Calculated properties

KYCdCl$_{6}$ in P$\bar{3}$1c by r2SCAN+rVV10 → Pugh's ratio B/G 2.61, longitudinal sound velocity v$_{L}$ 3.22 km/s, transverse acoustic velocity 1.62 km/s, v$_{m}$ 1.82 km/s, T$_{Debye}$ 175 K, minimum phonon thermal conductivity 0.38 W/m·K
C8H11NO3S2 in P-1 by r2SCAN+rVV10 → Pugh's ratio B/G 1.85, longitudinal sound velocity v$_{L}$ 3.55 km/s, transverse acoustic velocity 1.99 km/s, v$_{m}$ 2.22 km/s, T$_{Debye}$ 307 K, minimum phonon thermal conductivity 0.90 W/m·K
Gd$_{2}$O$_{3}$ in R$\bar{3}$c by r2SCAN meta-GGA → Pugh's ratio B/G 2.35, longitudinal sound velocity v$_{L}$ 5.23 km/s, transverse acoustic velocity 2.73 km/s, v$_{m}$ 3.05 km/s, T$_{Debye}$ 366 K, minimum phonon thermal conductivity 0.96 W/m·K; vs experiment: Gd2O3 (C2/m): Debye temperature 362 K (polycrystal, from elastic constants, sonic resonance)
BaCo4InO7 in P1 by r2SCAN+U → Pugh's ratio B/G 3.33, longitudinal sound velocity v$_{L}$ 5.62 km/s, transverse acoustic velocity 2.60 km/s, v$_{m}$ 2.93 km/s, T$_{Debye}$ 369 K, minimum phonon thermal conductivity 1.1 W/m·K